Simulation summary

sulvanite Cu3NbS4 (P-43m) by vdW-DF2 → average volume per atom 23.1 Å3/atom [experiment: volume 20.80 Å³/atom (294 K, diffraction)]
D023 HfAl₃ by HSE06 → average volume per atom 17.0 Å3/atom